L12 Fe3Pt (Pm-3m, no. 221) was studied in PBEsol, where its lattice constant a equals 3.672 Å, its density equals 12.16 g/cm³, its mean distance to the nearest neighbour equals 2.596 Å and its mean distance from Pt to its 12 nearest neighbours equals 2.596 Å. As measured, Fe3Pt (Pm-3m) has a = 3.75 Å (L12 cubic, 300 K).